Crystal	Symmetry	System	Theory	Remark	Formation energy [eV per atom]	experiment
ordered NaCl0.5Br0.5	No. 166	-	r2SCAN meta-GGA	-	-1.99	-
iridium ditelluride	No. 164	-	optB88-vdW	-	-0.07	-
TiCd	P4/nmm	-	PW91	doubtful: it includes the strain energy of another functional's geometry	-0.05	-
Hg2Al3InTe8	C2	-	PBE+D3(BJ)	doubtful: it includes the strain energy of another functional's geometry	-0.29	-
GeSi3C3Sn	No. 8	-	DFT-LDA	doubtful: it includes the strain energy of another functional's geometry	0.27	-
ordered BeSe0.25S0.75	No. 215	-	optB88-vdW	-	-1.15	-
zinc germanium nitride	No. 160	-	PET-MAD-S 1.6 (machine-learned potential)	-	-0.19	-
ScTaMnCo	P4mm	-	GGA-PBE	doubtful: it includes the strain energy of another functional's geometry	-0.21	-
NaAgCo2O4	No. 12	-	GGA-PBE	doubtful: it includes the strain energy of another functional's geometry	-0.90	-
BaCd11	I41/amd	-	GGA-PBEsol	-	-0.19	-
normal spinel Zn2SnO4	Fd-3m	-	GGA-PBE	-	-1.39	-
titanium disulfide	No. 122	-	PET-OMat-S (machine-learned potential)	-	-1.06	TiS2 (hexagonal, P-3m1): formation enthalpy = -407.1 kJ/mol (298 K)
Li8Ag4Bi3Sb	P-43m	-	r2SCAN meta-GGA	-	-0.42	-
ordered Hf0.5Zr0.5Se1.5S0.5	-	two-dimensional crystal	GGA-PBEsol	-	-1.39	-
Pb4GeSeTe4	R3m	-	MS2	doubtful: it includes the strain energy of another functional's geometry	-0.32	-
BiSbSeTe2	No. 160	-	PBEsol+D3	-	-0.21	-
ordered Hf0.5Zr0.125Ti0.375S2	No. 164	-	r2SCAN+D3(BJ)	-	-1.75	-
3R-MoSe2	R3m	-	rev-vdW-DF2	-	-0.68	MoSe2 (P63/mmc): formation enthalpy = -234.2 kJ/mol (powder, 298.15 K, fluorine-combustion calorimetry)
Bi8O8TeSe3	No. 12	-	r2SCAN+D4	-	-1.07	-
YScN2	No. 12	-	DFT-LDA	doubtful: it includes the strain energy of another functional's geometry	-2.37	-
SrCa2F6	No. 164	-	PET-MAD-S 1.6 (machine-learned potential)	-	-4.26	-
NaBaPdH3	No. 194	-	GGA-PBE	-	-0.41	-
GeSb2Se2Te2	No. 160	-	PET-OMat-S (machine-learned potential)	doubtful: it includes the strain energy of another functional's geometry	-0.15	-
Bi2Sb2PO4Cl	No. 8	-	MACE-MPA-0 (machine-learned potential)	-	-1.03	-
Al2TeSe	-	sheet	r2SCAN+D4	doubtful: it includes the strain energy of another functional's geometry	-0.57	-
ordered NbWS2Te0.5Se1.5	-	two-dimensional crystal	MACE-MPA-0 (machine-learned potential)	-	-0.76	-
YScTaNbO8	No. 3	-	r2SCAN meta-GGA	doubtful: it includes the strain energy of another functional's geometry	-3.46	-
ordered Cs0.25K0.75HgSb	No. 10	-	GGA-PBEsol	doubtful: it includes the strain energy of another functional's geometry	-0.36	-
MnHgSeTe	No. 156	-	SevenNet-0 (machine-learned potential)	not the ground state	-0.20	-
Bi2InSbTeSe5	No. 8	-	PET-OMat-S+D3(BJ) (machine-learned potential)	-	-0.35	-
ordered Zr0.5Ti0.5O2	No. 88	-	MACE-MPA-0 (machine-learned potential)	-	-3.34	ZrTiO4 (alloy, Pbcn): formation enthalpy = -2024 kJ/mol (298.15 K, oxide-melt solution calorimetry)
Bi2Sb2Se3Te3	Pm	-	PBE+rVV10L	doubtful: it includes the strain energy of another functional's geometry	-0.24	-